Computed values

Compound & Space group & Case & Method & V/N [Å³ per atom] & observed \\
\hline
tungsten & Fm$\bar{3}$m & - & DFT (LDA) & 16 & W (Im-3m): volume 15.85 Å³/atom (diffraction) \\
TaSbS$_{5}$ & I4mm & - & MACE-MPA-0 (machine-learned potential) & 35 & - \\
HfZrN & Pm & (001) biaxial strain, ε = +0.75% & DFT-r2SCAN & 16 & - \\
Pd3Ir & C2/c & - & DFT (LDA) & 14 & - \\